DFT results

According to r²SCAN+rVV10, Ba2CaS3 (P-3m1) has a ΔE_hull of 46 meV atom⁻¹, a cohesion energy of 5.06 eV atom⁻¹ and a crystallographic density D_x of 3.90 g/cm3. At the r²SCAN with spin–orbit coupling level, C12H14O5S (P-1, No. 2) shows a valence-band spin splitting of 0.00 meV, a valence-band spin-splitting constant of 0.00 eV Å, a spin splitting of the conduction band of 0.00 meV and a conduction-band spin-splitting coefficient α of 0.00 eV Å. According to r²SCAN+rVV10, Be1 Cs2 S4 Si1 (Fddd, No. 70) has a m*_h,a of 1.0 m_e and a b-axis hole mass m_h,b of 1.8 m_e. At the r2SCAN level, CaTa4O11 (P6322) shows a band gap E_g neglecting spin-orbit coupling (r2SCAN) of 4.09 eV. When it is measured, the band gap is 4.4 eV (powder). At the r²SCAN+rVV10 level, C20H24N2O6S2 (P-1, No. 2) shows an electron occupation of the 2p subshell per nitrogen atom of 3.9, a normalized first moment of the occupied N 2p projected density of states about the VBM of -5.28 eV, an electron occupation of the 3p subshell per sulfur atom of 1.5 and a normalized first moment of the occupied S 3p projected density of states about the VBM of -7.17 eV. According to r²SCAN+rVV10, Ba3ScTe5 (P63/mcm) has an elastic constant C11 of 68.8 GPa, an elastic constant C12 of 26.8 GPa, an elastic constant C13 of 20.1 GPa, an elastic constant C33 of 53.8 GPa and an elastic constant C44 of 20.6 GPa. At the r²SCAN+rVV10 level, the 119Sn nuclear gamma resonance (NGR) spectrum of Au1 Cs1 S3 Sn1 (C2/m, No. 12) shows an isomer shift (IS) at the Sn site relative to CaSnO3 or SnO2 of 1.41 mm/s, a Sn quadrupole splitting of -1.12 mm/s, an electric field gradient V_zz at Sn of 12.4 ×10²¹ V/m² and a Sn-site field-gradient asymmetry parameter of 0.76. At the r2SCAN level, Ba1 O8 P2 Th1 (C2/c, No. 15) shows a B/G ratio of 2.91, a v_l of 4.38 km s⁻¹, a transverse sound velocity of 2.13 km s⁻¹, a Debye velocity of 2.39 km s⁻¹, a Debye temperature of 298 K and an amorphous limit of the lattice thermal conductivity of 0.84 W/(m·K). At the r2SCAN level, Ni3Rh2Pt4 (C2/m) shows an atomic volume of 13.6 Å3/atom. According to HSE06, Ag3 F2 O2 (C2/m, No. 12) has a magnitude of the largest O magnetic moment within atomic spheres of 0.29 μ_B. According to r2SCAN, Y6RhS5 (C2/m) has a real dielectric function ε_1(633 nm) of -3.0 and an imaginary part of the dielectric function at 633 nm of 9.2. At the r²SCAN+U level, Li4 Mn5 O10 (P-1, No. 2) shows an atomic volume of 9.6 Å3/atom. At the r2SCAN level, Ag1 Cl6 Li2 Tl1 (R3, No. 146) shows an E_form of -1.30 eV atom⁻¹. At the r2SCAN level, Ge2 Lu2 O7 (P-1, No. 2) shows an electron occupation of the 4p subshell per germanium atom of 1.0, a normalized first moment of the occupied Ge 4p projected density of states about the VBM of -3.89 eV, an electron occupation of the 2p subshell per oxygen atom of 5.0 and a normalized first moment of the occupied O 2p projected density of states about the VBM of -2.23 eV. At the r2SCAN level, Au2 Cu1 Pt1 (P4/mmm, No. 123) shows an ε_2 at 0.5 eV excluding the intraband (Drude) term of 24, an ε_2 at 0.75 eV excluding the intraband (Drude) term of 17, an ε_2 at 1 eV excluding the intraband (Drude) term of 20, an ε_2 at 1.25 eV excluding the intraband (Drude) term of 22, an ε_2 at 1.5 eV excluding the intraband (Drude) term of 22 and an ε_2 at 2 eV excluding the intraband (Drude) term of 17. According to r²SCAN+rVV10 shifted to the HSE06 gap, C18H17NO (P-1, No. 2) has a refractive index (589 nm, 40° from c) of 1.72, an index of refraction at 589 nm along a principal axis tilted 46° from b of 1.87 and a refractive index at 589 nm in a direction 43° from the a axis of 1.94. According to r²SCAN+rVV10, Hf1 K2 Se6 U2 (C2/m, No. 12) has a U-site μ_spin magnitude (incl. SOC) of 2.43 μ_B, a Hf-site μ_spin magnitude (incl. SOC) of 0.15 μ_B and a net spin moment with SOC of 5.78 μB per formula unit. According to r²SCAN+rVV10, Ag1 Ce1 Cl5 (C2/c, No. 15) has an electron occupation of the 4d subshell per silver atom of 9.8, a normalized first moment of the occupied Ag 4d projected density of states about the VBM of -1.57 eV, an electron occupation of the 5d subshell per cerium atom of 1.9, an electron occupation of the 4f subshell per cerium atom of 1.0, a normalized first moment of the occupied Ce 4f projected density of states about the VBM of -1.38 eV and an electron occupation of the 3p subshell per chlorine atom of 5.3. According to r²SCAN+rVV10, SrLa4Bi5 (Immm) has a ħω_p of 2.17 eV, a v_F,rms of 3.71 ×10⁵ m/s, a ρ_0 × λ of 42.7 ×10⁻¹⁶ Ω m², a minimum plasma energy ħω_p of 1.81 eV, an ω_p,max of 2.33 eV and a ρλ product along the best axis of 36.5 ×10⁻¹⁶ Ω m². According to r2SCAN, B1 Ni8 Si2 (C2/m, No. 12) has a CIELAB lightness L* of 77, a CIELAB red-green coordinate a* of 3, a b* coordinate in CIELAB colour space of 4 and a C*_ab of 5. According to r2SCAN, Al7 La1 Pd2 Y2 (R-3m, No. 166) has a real dielectric function ε_1(633 nm) of 4.1 and an imaginary part of the dielectric function at 633 nm of 22. According to r²SCAN+rVV10, Au1 Cl2 Rb3 (I4/mmm, No. 139) has an energy separation between the two highest valence bands of 1.05 eV. At the r2SCAN level, Ni3 Ta2 (P4/nmm, No. 129) shows an E_form of -0.29 eV atom⁻¹. At the r²SCAN+rVV10 level, C6H6ClNO2S (Cc, No. 9) shows a m*_DOS (electrons) of 9.9 m_e, a conduction-band effective DOS at 300 K of 7.8e+20 cm⁻³, an E_CB2 − E_CB1 of 0.20 eV, a hole effective mass m_h* of 16 m_e, an effective hole mass for density of states calculations of 18 m_e and an effective density of states in the valence band at 300 K of 2e+21 cm⁻³.